Q: What does LDA give for TaNb₃CrN₅ (tantalum niobium chromium nitride) (R3m, #160) (under 4 GPa)?
A: The net magnetization is 0.2 μ_B/atom.

Q: What does PBE+U give for K₂TlFeF₆ (potassium thallium iron fluoride) (Fm3̄m, #225)?
A: The net magnetization is 0.0 μ_B/atom.

Q: What does PBE+U give for CsCdVF6 (Imma)?
A: The net magnetization is 0.0 μ_B/atom.

Task: estimate the PBEsol result for NaLiCr₂F₈ (sodium lithium chromium fluoride) (Immm, #71) (biaxial ε∥ = +2.4%, (100) plane).
Answer: net magnetization 0.5 μ_B/atom

Q: What does PBEsol give for Ni (Fm3̄m, #225) (AFM, alternating (111) planes)?
A: The net magnetization is 0.0 μ_B/atom.
When Ni (fcc, Fm-3m) is measured, the saturation moment per atom is 0.61 μB.

Task: estimate the LDA result for VPtS₂Se₂ (P3m1, #156).
Answer: net magnetization 0.2 μ_B/atom

Task: estimate the WC result for Cu2NiAl (F-43m) (on the lattice of Cu2NiSn).
Answer: net magnetization 0.0 μ_B/atom

Task: estimate the WC result for a 2D sheet of NiI₂ (nickel iodide).
Answer: net magnetization 0.7 μ_B/atom

Task: estimate the LDA result for Fe3CoPd8 (P2/m).
Answer: net magnetization 1.1 μ_B/atom

Task: estimate the PBEsol result for spinel HgCr₂S₄ (uniaxial strain ε = +1.5% along [001]).
Answer: net magnetization 0.9 μ_B/atom
As measured, unstrained HgCr2S4 (Fd-3m) has a saturation moment per atom of 0.8571 μB (2 K, SQUID magnetometry).

Task: estimate the PBE result for intermetallic FeNi₅ (P3̄m1, #164) (under 4 GPa).
Answer: net magnetization 0.9 μ_B/atom

Q: What does r2SCAN give for MoCrSb4 (P2/m)?
A: The net magnetization is 0.0 μ_B/atom.

Task: estimate the PBEsol result for intermetallic MnPt₃ (Pm3̄m, #221) (cell parameters taken from MnNi₃).
Answer: net magnetization 0.9 μ_B/atom
In the lab, unstrained MnPt3 (Cu3Au type, Pm-3m) shows a saturation moment per atom of 1.01 μB (0 K, ordered state).

Task: estimate the PBEsol result for RbNiCl₃ (rubidium nickel chloride) (P6₃/mmc, #194) (-3% biaxial strain in (0001), no Poisson relaxation).
Answer: net magnetization 0.4 μ_B/atom

Task: estimate the PBEsol result for Cu₇MnAs₄ (copper manganese arsenide) (P4̄2m, #111) (under 1 GPa).
Answer: net magnetization 0.2 μ_B/atom

Q: What does r2SCAN give for intermetallic Fe₂CoPd (P4/mmm, #123) (shear strain of +3% between the [100] and [001] directions)?
A: The net magnetization is 2.1 μ_B/atom.